{"compound": "Na3GaP2", "space_group": "I-42d", "method": "HSE06", "calculated direct gap Eg^dir [eV]": 1.70}
{"compound": "Na4SnS4", "space_group": "P-421c", "method": "PBE", "calculated direct gap Eg^dir [eV]": 2.06}
{"compound": "RbTaSe3", "space_group": "Cmc21", "method": "HSE06", "calculated direct gap Eg^dir [eV]": 0.07}
{"compound": "CaCd2P2", "space_group": "P-3m1", "observed": "band gap 1.58 eV (powder, photoluminescence), density 4.87 g/cm³ (CaAl2Si2 type, X-ray density, X-ray diffraction)", "method": "HSE06", "calculated direct gap Eg^dir [eV]": 1.59, "mass density [g/cm^3]": 4.83, "E_hull (compound itself excluded from the hull) [meV/atom]": -104}
{"compound": "CaMgO2", "space_group": "R-3m", "method": "r2SCAN", "calculated direct gap Eg^dir [eV]": 5.20}
{"compound": "TeS", "space_group": "P3121", "method": "PBE", "calculated direct gap Eg^dir [eV]": 0.82}
{"compound": "MnSbF8", "space_group": "P-1", "method": "r2SCAN", "calculated direct gap Eg^dir [eV]": 1.49}
{"compound": "Ca2TiSnO6", "space_group": "P21/c", "method": "r²SCANh", "calculated direct gap Eg^dir [eV]": 4.78, "calculated SOC-corrected band gap [eV]": 4.66, "mass density [g/cm^3]": 4.88, "E_hull (compound itself excluded from the hull) [meV/atom]": 9}
{"compound": "ZnIn2Se4", "space_group": "I-4", "observed": "smallest direct gap 1.82 eV (thiogallate, 300 K, optical), density 5.44 g/cm³ (defect chalcopyrite)", "method": "HSEsol", "calculated direct gap Eg^dir [eV]": 1.89, "mass density [g/cm^3]": 5.46, "E_hull (compound itself excluded from the hull) [meV/atom]": -21}
{"compound": "Li2BeSiO4", "space_group": "I-42m", "observed": "Li2BeSiO4 (liberite, Pc): density 2.69 g/cm³", "method": "r²SCANh", "calculated direct gap Eg^dir [eV]": 7.58, "mass density [g/cm^3]": 2.80, "E_hull (compound itself excluded from the hull) [meV/atom]": 84}
{"compound": "Cs2SrCaBi2", "space_group": "Pccm", "method": "HSE06", "calculated direct gap Eg^dir [eV]": 1.48}
{"compound": "α-LiGaO2", "observed": "LiGaO2 (orthorhombic, Pna21): band gap 5.6 eV; LiGaO2 (orthorhombic, class 2mm, Pna21): density 4.19 g/cm³", "method": "HSE06", "calculated direct gap Eg^dir [eV]": 6.15, "mass density [g/cm^3]": 5.13, "E_hull (compound itself excluded from the hull) [meV/atom]": 62}
{"compound": "Li3SF", "space_group": "P63/mmc", "method": "HSE06", "calculated direct gap Eg^dir [eV]": 4.93}
{"compound": "CaB2O4", "space_group": "Aea2", "method": "PBE", "calculated direct gap Eg^dir [eV]": 5.35}
{"compound": "SrIBr", "space_group": "P4/nmm", "observed": "SrIBr (Pnma): optical gap 5.7 eV (78 K)", "method": "PBE0", "calculated direct gap Eg^dir [eV]": 5.45, "mass density [g/cm^3]": 4.63, "E_hull (compound itself excluded from the hull) [meV/atom]": 43}
{"compound": "V2Te2O7F2", "space_group": "P-1", "method": "r²SCAN+rVV10", "calculated direct gap Eg^dir [eV]": 1.75}
{"compound": "Ca2Fe2O5", "space_group": "Ima2", "method": "PBE", "calculated direct gap Eg^dir [eV]": 0.36}
{"compound": "trirutile ZnTa2O6", "observed": "ZnTa2O6 (Pbcn): band gap 4.36 eV", "method": "HSE06", "calculated direct gap Eg^dir [eV]": 4.51}
{"compound": "NbNS4", "space_group": "P-1", "method": "HSE06", "calculated direct gap Eg^dir [eV]": 1.70}
{"compound": "CdIn2Se4", "space_group": "I-42m", "observed": "CdIn2Se4 (P-42m): smallest direct gap 1.72 eV (photocurrent spectral response in a photoelectrochemical cell)", "method": "HSE06", "calculated direct gap Eg^dir [eV]": 1.73}
{"compound": "YCuOS", "space_group": "P4/nmm", "method": "r²SCANh", "calculated direct gap Eg^dir [eV]": 2.67, "mass density [g/cm^3]": 5.49, "E_hull (compound itself excluded from the hull) [meV/atom]": 24}
{"compound": "Mo3Si4O8S6", "space_group": "P-62m", "method": "r²SCAN+rVV10", "calculated direct gap Eg^dir [eV]": 2.11}
{"compound": "CsK2Bi", "space_group": "Fm-3m", "method": "HSE06", "calculated direct gap Eg^dir [eV]": 0.93}
{"compound": "Tl2SnS3", "space_group": "P21/m", "observed": "Tl2SnS3 (monoclinic, C2/m): band gap 1.44 eV", "method": "r²SCAN+rVV10", "calculated direct gap Eg^dir [eV]": 0.82}
{"compound": "Rb2NaCuCl4", "space_group": "Fddd", "method": "PBE", "calculated direct gap Eg^dir [eV]": 2.00}
{"compound": "Ba3GeTeS4", "space_group": "Pnma", "observed": "band gap 2.5 eV (orthorhombic)", "method": "HSEsol", "calculated direct gap Eg^dir [eV]": 3.18, "calculated SOC-corrected band gap [eV]": 2.99, "mass density [g/cm^3]": 4.59, "E_hull (compound itself excluded from the hull) [meV/atom]": 26}
{"compound": "LaSb2O5N", "space_group": "Cm", "method": "HSE06", "calculated direct gap Eg^dir [eV]": 3.97, "mass density [g/cm^3]": 6.17, "E_hull (compound itself excluded from the hull) [meV/atom]": 175}
{"compound": "LiBaVO4", "space_group": "C2/m", "method": "r2SCAN", "calculated direct gap Eg^dir [eV]": 4.05}
{"compound": "Pb2InNbO6", "space_group": "R3", "method": "HSE06", "calculated direct gap Eg^dir [eV]": 3.89}
{"compound": "CaAl2C2", "space_group": "P-3m1", "method": "HSE06", "calculated direct gap Eg^dir [eV]": 2.77, "mass density [g/cm^3]": 3.04, "E_hull (compound itself excluded from the hull) [meV/atom]": -77}
{"compound": "NaMnFeO4", "space_group": "Cmc21", "method": "r²SCAN+U", "calculated direct gap Eg^dir [eV]": 1.65}
{"compound": "InPaF6", "space_group": "P42/m", "method": "HSE06", "calculated direct gap Eg^dir [eV]": 2.87}